We ran DFT-PBEsol on Ni3CuV4 [Fmm2] (-0.75% biaxial strain in the (001) plane) and found that its volume is 11.5 Å³/atom. When Zr3S4Te2 [P3m1] is calculated with rev-vdW-DF2, the volume is 25.1 Å³/atom. When C4H6Se4 [P2_1/c] is calculated with HSE06+D3(BJ), the volume is 12.4 Å³/atom. When rammelsbergite (NiAs2) [Pnnm] (+2.25% biaxial strain in the (001) plane) is calculated with PET-OMat-S (machine-learned potential), the volume is 16.8 Å³/atom. Measurements on unstrained NiAs2 (Pnnm) find a volume of 16.29 Å³/atom (diffraction). We ran PET-OMat-S (machine-learned potential) on Ni3CuAg6Ru6 [Fmm2] and found that its volume is 14.5 Å³/atom. When Cu4Ni3Co [P4mm] is calculated with EAM (force field), the volume is 11.4 Å³/atom. We ran GAM on La2Mo2C3 [C2/m] and found that its volume is 17.4 Å³/atom. When C7H9N [C2/c] is calculated with rVV10 (remark: doubtful: two programs disagree under rVV10), the volume is 8.7 Å³/atom. Experimentally, C7H9N (C2/c) has a volume of 9.41 Å³/atom (150 K, diffraction).